{"formula": "LiYZr2O6", "sg": "Amm2, orthorhombic", "xc": "PBE", "CBM effective mass [m_e]": 0.56}
{"formula": "Pb6SSe3Te2", "sg": "Pm, monoclinic", "case": "+3% uniaxial strain along [001]", "xc": "PBEsol", "longest Se–neighbour distance in the first coordination sphere [Å]": 3.138, "average lateral strain [%]": -1.003}
{"formula": "Hf2TiSe6", "case": "sheet, +2% uniaxial strain along a shortest lattice vector, other dimensions held", "xc": "PBEsol", "ionization potential [eV]": 5.39}
{"formula": "Sc8InGaAl2N12", "sg": "P-1, triclinic", "xc": "r²SCAN", "remark": "doubtful", "static dielectric constant ε_0": 41.8}
{"formula": "YGaN2", "sg": "P-3m1, trigonal", "xc": "HSE06", "theoretical bandgap energy [eV]": 1.31}
{"formula": "Pb3CdSe4", "sg": "C2/m, monoclinic", "case": "-1.5% biaxial strain in the (100) plane", "xc": "rSCAN", "direction-averaged hole mass m_h (harmonic mean) [m_e]": 0.253, "strain energy [meV atom⁻¹]": 3.063, "mean in-plane stress σ_∥ (positive = tensile) [GPa]": -1.180}
{"formula": "SnMo3SeTe7", "sg": "P3m1, trigonal", "xc": "rev-vdW-DF2", "formation energy per atom [eV/atom]": -0.20}
{"formula": "Sn2BiTaO6", "sg": "R-3, rhombohedral", "xc": "PBEsol", "CBM effective mass [m_e]": 1.12}
{"formula": "Se", "sg": "P3121", "measured": "volume = 27.26 Å³/atom (diffraction)", "xc": "PET-MAD-S 1.6+D3(BJ) (machine-learned potential)", "remark": "doubtful: it relaxed to a cell whose proportions differ from the given one's by over 8%", "atomic volume [A^3/atom]": 27.6}
{"formula": "AlB3N4", "sg": "Pmm2, orthorhombic", "case": "at 4 GPa", "xc": "PET-OMAD-S+D3(BJ) (machine-learned potential)", "atomic volume [A^3/atom]": 9.2}
{"formula": "BiSbS3", "case": "2D sheet", "xc": "PBEsol", "ionization potential [eV]": 6.26}
{"formula": "wurtzite cadmium oxide", "sg": "P6_3mc, hexagonal", "measured": "CdO (Fm-3m): band gap = 0.8 eV", "xc": "HSEsol", "theoretical bandgap energy [eV]": 0.97}
{"formula": "Na2Zn2CSe", "sg": "P4mm, tetragonal", "case": "+2.4% uniaxial strain along [001]", "xc": "PBEsol", "unit-cell edge length a [Å]": 3.831, "mass per unit volume [g/cm³]": 4.196, "average nearest-neighbor distance [Å]": 2.449, "shortest Na–X distance (X in the first shell) [Å]": 2.794, "average lateral strain [%]": 0.017}
{"formula": "Co3PtNi3", "sg": "R3m, rhombohedral", "case": "-1% uniaxial strain along [0001]", "xc": "EAM (force field)", "atomic volume [A^3/atom]": 11.5}
{"formula": "Ti2CoCu", "sg": "P4/mmm, tetragonal", "xc": "revPBE", "remark": "doubtful: it includes the strain energy of another functional's geometry", "formation energy per atom [eV/atom]": -0.15}
{"formula": "PtMoSe2Te2", "sg": "P-6m2, hexagonal", "xc": "r²SCAN+rVV10", "remark": "doubtful: it includes the strain energy of another functional's geometry", "formation energy per atom [eV/atom]": -0.32}
{"formula": "fluorite-type PtAl2", "sg": "Fm-3m", "case": "+2% biaxial strain in the (001) plane", "xc": "PBEsol", "mean density of states in a window of roughly ±0.2 eV centred on E_F [states/eV per atom]": 0.399, "mean Fermi speed [10⁵ m/s]": 9.761, "strain energy [meV atom⁻¹]": 6.950, "mean in-plane stress σ_∥ (positive = tensile) [GPa]": 3.362}
{"formula": "GeSc2SeTe3", "sg": "Imm2, orthorhombic", "xc": "PET-OMAD-S (machine-learned potential)", "atomic volume [A^3/atom]": 26.9}
{"formula": "Na4MoWO8", "sg": "F-43m", "case": "-1.2% uniaxial strain along [110]", "xc": "PBEsol", "remark": "doubtful", "CBM effective mass [m_e]": 7.47}
{"formula": "Ga4PAs2Sb", "sg": "Cm", "case": "on the lattice of In4PAs2Sb", "xc": "PBEsol", "wavenumber of the lowest-lying optical phonon at the Brillouin zone centre (negative if imaginary) [cm-1]": 59.47}
{"formula": "HfZrSi3", "sg": "Cc, monoclinic", "case": "-1.2% biaxial strain in the (001) plane", "xc": "PET-OMat-S (machine-learned potential)", "atomic volume [A^3/atom]": 16.4}
{"formula": "Ti4CN3", "sg": "C2/m, monoclinic", "case": "+2.4% biaxial strain in the (001) plane, other dimensions held", "xc": "r²SCAN", "theoretical bandgap energy [eV]": 0.00}
{"formula": "CoNiSi2", "sg": "Pmm2, orthorhombic", "case": "-1% uniaxial strain along [001]", "xc": "PBEsol", "theoretical bandgap energy [eV]": 0.00}
{"formula": "hafnium nitride (HfN)", "sg": "P6_3/mmc, hexagonal", "xc": "PBEsol", "mean density of states in a window of roughly ±0.2 eV centred on E_F [states/eV per atom]": 0.354, "mean Fermi speed [10⁵ m/s]": 5.775}
{"formula": "indium(I) chloride (InCl)", "sg": "Cmcm, orthorhombic", "xc": "r²SCAN", "remark": "doubtful", "cell parameter along the b axis [Å]": 12.34}
{"formula": "MgNd4Co", "sg": "F-43m", "xc": "PBE", "formation energy per atom [eV/atom]": -0.10}
{"formula": "SnCSi2O8", "sg": "C2, monoclinic", "case": "-1.5% biaxial strain in the (001) plane", "xc": "PBEsol0", "theoretical direct band gap [eV]": 5.423}
{"formula": "WTaS3Se", "sg": "P3m1, trigonal", "xc": "PBE+D3(BJ)", "atomic volume [A^3/atom]": 18.7}
{"formula": "YGaAl2O6", "sg": "R32, rhombohedral", "xc": "AM05", "remark": "doubtful: it includes the strain energy of another functional's geometry", "formation energy per atom [eV/atom]": -2.71}
{"formula": "Cu2NiSn", "sg": "F-43m, cubic", "measured": "Cu2NiSn (alloy, Fm-3m): formation enthalpy = -56.39 kJ/mol (298 K, tin solution drop calorimetry)", "xc": "MACE-MPA-0 (machine-learned potential)", "formation energy per atom [eV/atom]": -0.04}
{"formula": "HfZrNbN3", "sg": "Imm2, orthorhombic", "xc": "LDA", "remark": "doubtful: it includes the strain energy of another functional's geometry", "formation energy per atom [eV/atom]": -1.91}
{"formula": "ZrTiCu2", "sg": "Amm2, orthorhombic", "xc": "PET-OMAD-S (machine-learned potential)", "atomic volume [A^3/atom]": 15.4}